MgPt2Bi2 (space group I4/mmm) by DFT-r2SCAN -> ΔE$_{f}$ -0.38 eV atom⁻¹
P2S16 (space group Cm) by r2SCAN+D4 -> V/N 29.0 Å³/atom
Hf$_{2}$KTe$_{6}$ (space group Amm2) by r2SCAN+rVV10 -> mass per unit volume 6.91 g/cm3, energy relative to competing phases 22 meV atom⁻¹, cohesive energy 4.13 eV atom⁻¹, DOS at E$_{F}$ 0.12 per eV per atom
CrSi$_{2}$P$_{2}$Br$_{2}$ (space group Cm) by DFT-r2SCAN -> V/N 23.7 Å³/atom
Cu$_{5}$PbO$_{6}$ (space group Imma) by a study of an altermagnet's splitting in HSE06 (with r2SCAN's k-mesh correction) (remark: from a coarse k-mesh) -> average altermagnetic splitting ⟨ΔE⟩ from HSE06 0.008 eV
LiYbInPb (space group Pmmm) by DFT-r2SCAN -> mass per unit volume 8.44 g/cm3, energy relative to competing phases 38 meV atom⁻¹, cohesive energy 2.69 eV atom⁻¹, DOS at E$_{F}$ 0.36 per eV per atom
U$_{7}$Si$_{2}$P (space group Cm) by DFT-r2SCAN -> ΔE$_{f}$ -0.36 eV atom⁻¹
CrAlLaS$_{4}$ (space group I$\bar{4}$) by r2SCAN+rVV10 -> computed direct gap E$_{g}$^dir 1.29 eV
BeCO3 (space group R-3c), no spin by DFT-PBE -> mass per unit volume 3.12 g/cm3, cohesive energy 5.81 eV atom⁻¹
sodium tetrathiosilicate (space group P4$_{2}$/nmc) by DFT-PBE -> ΔE$_{f}$ -1.09 eV atom⁻¹
Al$_{7}$Pt$_{4}$Lu$_{3}$ (space group Immm) by DFT-r2SCAN -> V/N 17.8 Å³/atom
Na2Ba(CO3)2 (space group R-3) by r2SCAN+rVV10 -> ΔE$_{f}$ -2.12 eV atom⁻¹
CdNiF6 (space group R-3) by r2SCAN+rVV10 -> ΔE$_{f}$ -1.99 eV atom⁻¹
Li7N2F (space group P-3m1) by DFT-r2SCAN -> magnetic moment per atom 0.00 μB/atom
Be$_{2}$Mn (space group P6$_{3}$/mmc), non-spin-polarized by DFT-r2SCAN -> mass per unit volume 4.91 g/cm3, cohesive energy 3.71 eV atom⁻¹, DOS at E$_{F}$ 0.64 per eV per atom; vs measured: Be2Mn (P63/mmc): density 4.494 g/cm³ (X-ray density)
Ti$_{2}$LiS$_{4}$ (space group P$\bar{3}$m1) by DFT-r2SCAN -> V/N 17.7 Å³/atom
scandium chromite (space group Pnma) by DFT-r2SCAN -> maximum local magnetic moment 2.32 μB, μ$_{0M}$ 0.00 T, energy by which FM order is favored over the best competing order -21.5 meV per magnetic atom; vs measured: ordered moment 2.7 μB (for Cr, 1.5 K, neutron powder diffraction)
Mn2WF7 (space group C2/m) by r2SCAN+U -> mass per unit volume 4.56 g/cm3, energy relative to competing phases 43 meV atom⁻¹
MnThTe3 (space group Cmcm) by r2SCAN+rVV10 -> ΔE$_{f}$ -1.10 eV atom⁻¹
TcNbPbKO$_{6}$ (space group F$\bar{4}$3m) by DFT-r2SCAN -> ΔE$_{f}$ -2.14 eV atom⁻¹
VCrMnSe$_{3}$ (space group Cc) by DFT-r2SCAN -> V/N 19.1 Å³/atom
PbSc$_{2}$ (space group P4/nmm) by BEEF-vdW -> mass per unit volume 6.58 g/cm3, DOS at E$_{F}$ 0.58 per eV per atom
CuLa$_{2}$TlO$_{6}$ (space group P2$_{1}$/c) by DFT-r2SCAN -> ΔE$_{f}$ -2.18 eV atom⁻¹
CoK$_{3}$Cl$_{5}$ (space group P4/mmm) by r2SCAN+rVV10 -> magnetic moment per atom 0.00 μB/atom